[r2SCAN] ordered HfGe0.5Si0.5As in P-4m2: modulus of rigidity (G) = 80 GPa, elastic modulus = 199 GPa
[r2SCAN] manganese titanium oxide Mn2Ti3O8 in P4332, (210) slab: E_surf = 1.03 J m⁻²
[r2SCAN+rVV10] cesium barium germanide CsBa4Ge3 in I4/mcm: E_f = -0.52 eV per atom
[HSE06] cesium rhenium oxide Cs3ReO5 in P3121: net magnetization = 0.00 μB/atom
[HSE06] AgMg15O16 in I4/mmm: computed E_gap = 1.77 eV
[r2SCAN] TlGa5O6H6F12(101) slab in P-1: E_surf = 0.55 J m⁻²
[DD-r2SCANH with spin-orbit coupling] ZnP2 in P41212: excess of the smallest direct bandgap over the fundamental bandgap at the DD-r2SCANH level = 0.13 eV
[r2SCAN] scandium ruthenium arsenide Sc4Ru7As6 in Im-3m, (321) slab: E_surf = 1.82 J m⁻²
[r2SCAN] Ga18GdB5N24(1-13) slab in P1: E_surf = 1.53 J m⁻²
[r2SCAN] Zr2MoAl3 in R-3m: B0 = 138 GPa
[HSE06] yttrium indium oxide YInO3 in P63cm: computed E_gap = 3.60 eV; vs expt.: band gap = 3.8 eV (powder, diffuse reflectance edge)
[r2SCAN] TiBBi in Cmmm: E_f = -0.50 eV per atom